Computed values

Ca2Br3I (P-6m2, #187) was studied in SevenNet-0 (machine-learned potential), where its bulk modulus equals 22 GPa.
Experimentally, Hf (hexagonal, P63/mmc) has a bulk modulus of 110 GPa. Within DFT-r2SCAN, Hf (Fm-3m) is found to have a bulk modulus of 104 GPa.
Within Stillinger-Weber (force field), Zn4S3Te (P3m1, #156) is found to have a bulk modulus of 107 GPa.
When BaSe (Fm-3m) is measured, the bulk modulus is 43 GPa (high-pressure x-ray diffraction). Within DFT (LDA), rock-salt barium selenide (Fm-3m, #225) is found to have a bulk modulus of 45 GPa.
As measured, MgF2 (rutile, P42/mnm) has a bulk modulus of 99.63 GPa (single crystal, 298 K, isothermal, Hill average from single-crystal constants, ultrasonic pulse). Within DFT-PBEsol, fluorite-type MgF2 (Fm-3m) is found to have a bulk modulus of 114 GPa.
Within DFT-PBEsol, LiBiO3 (lithium bismuthate) (R-3c, #167) is found to have a bulk modulus of 116 GPa.
Na2Al2SiSb (P4mm, #99) was studied in PET-OMat-S (machine-learned potential), where its bulk modulus equals 29 GPa.
GeSb4S4 (P-3m1, #164) was studied in DFT (LDA), where its bulk modulus equals 52 GPa.
Within MACE-MPA-0 (machine-learned potential), TaMoO4 (P21/c, #14) (remark: doubtful: it relaxed to a cell whose proportions differ from the given one's by over 8%) is found to have a bulk modulus of 219 GPa.
In3As2Sb (I-4m2, #119) was studied in PET-MAD-S 1.6 (machine-learned potential), where its bulk modulus equals 51 GPa.
Within SevenNet-0+D3(BJ) (machine-learned potential), Sb4SeTe5 (P1, #1) is found to have a bulk modulus of 44 GPa.
When SnO2 (Pa-3) is measured, the bulk modulus is 252 GPa (powder, multi-anvil X-ray diffraction). cubic tin dioxide (Pa-3, #205) was studied in rigid-ion Morse (force field), where its bulk modulus equals 230 GPa.
Within DFT-PBEsol, TiSiC2 (P3m1, #156) is found to have a bulk modulus of 180 GPa.
C15 CaPt2 was studied in vdW-DF2, where its bulk modulus equals 103 GPa.
PtCu2Al3 (P4/mmm) was studied in PET-OMat-S (machine-learned potential), where its bulk modulus equals 133 GPa.
Within SevenNet-l3i5 (machine-learned potential), Cu2InAlSe4 (P-3m1, #164) is found to have a bulk modulus of 52 GPa.
In experiments on Mg2Si (Fm-3m), the bulk modulus is 55 GPa. Within DFT-r2SCAN, Mg2Si (magnesium silicide) (Fm-3m, #225) is found to have a bulk modulus of 59 GPa.
Within PET-OMat-S (machine-learned potential), Ru4Ge3Si (R3, #146) is found to have a bulk modulus of 172 GPa.
Sc4RuZnGa2 (R-3m, #166) was studied in PET-OMAD-S (machine-learned potential), where its bulk modulus equals 96 GPa.
Experiment gives Au (Fm-3m) a bulk modulus of 173.2 GPa (fcc, 293 K). fcc gold was studied in PET-OMAD-S (machine-learned potential), where its bulk modulus equals 161 GPa.
MgLiBi (F-43m, #216) was studied in SevenNet-0 (machine-learned potential), where its bulk modulus equals 33 GPa.
Within DFT-PBE, BaSnO2Se (P4/mmm, #123) is found to have a bulk modulus of 76 GPa.
GaAl2NP2 (P3m1, #156) was studied in PET-MAD-S 1.6 (machine-learned potential), where its bulk modulus equals 100 GPa.
Rb2Te (Fm-3m) (on the lattice of K2Te) was studied in DFT (LDA), where its bulk modulus equals 26 GPa.